Benchmark for Sn4As3 (R-3m)

Lattice constant c. Calculations give 35.52 Å with DFT (LDA), 35.89 Å with AM05, 37.06 Å with DFT-HSE06, 37.15 Å with PBE0, 36.24 Å with HSE06+D3, 36.31 Å with optB86b-vdW, 35.85 Å with DFT-PBEsol, 38.75 Å with B3LYP, 38.8 Å with LAK, 35.91 Å with OFR2, 36.22 Å with MS2, 36.8 Å with DFT-PBE, 36.43 Å with DFT-r2SCAN and 35.62 Å with revPBE+D3. Experiment gives 36.06 Å (laitakarite type) and 36.045 Å (X-ray diffraction).

Band gap. Calculations give 0.00 eV with rev-vdW-DF2, 0.00 eV with r2SCAN+rVV10, 0.00 eV with DFT-PBEsol, 0.00 eV with optB88-vdW, 0.00 eV with MS2, 0.00 eV with DFT (LDA), 0.00 eV with DFT-r2SCAN, 0.00 eV with PBE+D3(BJ) and 0.00 eV with DFT-PBE. Experiment gives 0 eV (laitakarite type, a metal, no gap).

Volume. Calculations give 25.4 Å³/atom with DFT-r2SCAN, 24.04 Å³/atom with DFT (LDA), 24.82 Å³/atom with r2SCAN+D3, 25.14 Å³/atom with SCAN, 25.37 Å³/atom with r2SCAN0, 25.62 Å³/atom with rev-vdW-DF2, 26.15 Å³/atom with DFT-PBE, 25.6 Å³/atom with DFT-HSE06, 27.28 Å³/atom with BEEF-vdW, 24.02 Å³/atom with HSE06+D3, 24.66 Å³/atom with DFT-PBEsol, 25.58 Å³/atom with r2SCANh, 25.64 Å³/atom with PBE0 and 25.58 Å³/atom with PET-MAD-S 1.6 (machine-learned potential). In the lab it is 24.76 Å³/atom (diffraction).

Resistivity at 300 K. Calculations give 18 μΩ cm with PBEsol+SOC, 17.17 μΩ cm with DFT-PBEsol, 24.77 μΩ cm with the Boltzmann equation for a metal (on r2SCAN's electron-phonon coupling, with PBEsol's spin-orbit correction) and 23.03 μΩ cm with DFT-r2SCAN. Experiment gives 34 μΩ cm (single crystal, in the basal plane, 300 K, four-probe).

Lattice constant a. Calculations give 4.105 Å with MS2, 4.046 Å with HSEsol, 4.128 Å with rev-vdW-DF2, 4.051 Å with DFT (LDA), 4.093 Å with r2SCAN+D4, 4.083 Å with DFT-PBEsol, 4.257 Å with BLYP, 4.149 Å with DFT-PBE, 4.186 Å with B3LYP, 4.091 Å with PBE0, 4.078 Å with r2SCAN0, 4.092 Å with DFT-HSE06, 4.11 Å with DFT-r2SCAN and 4.202 Å with LAK. Experiment gives 4.09 Å (laitakarite type).

Superconducting temperature. Calculations give 0.55 K with PBEsol+SOC, 0.9 K with Eliashberg theory (on r2SCAN's linear response, with PBEsol's spin-orbit correction), by isotropic Eliashberg theory, 0.66 K with PBEsol+SOC, by Allen and Dynes formula, 0.79 K with r2SCAN, by McMillan's formula, 0.64 K with PBEsol+SOC, by McMillan's formula, 0.4 K with isotropic Eliashberg theory in PBEsol, 0.7 K with anisotropic Eliashberg theory in r2SCAN, 0.81 K with r2SCAN, by Allen and Dynes formula, 0.68 K with DFT-r2SCAN, 0.7 K with isotropic Eliashberg theory in r2SCAN and 0.4 K with anisotropic Eliashberg theory in PBEsol. Experiment gives 1.14 K (in a structure assigned to a non-centrosymmetric group, by heat capacity, on a single crystal) and 1.2 K (laitakarite type).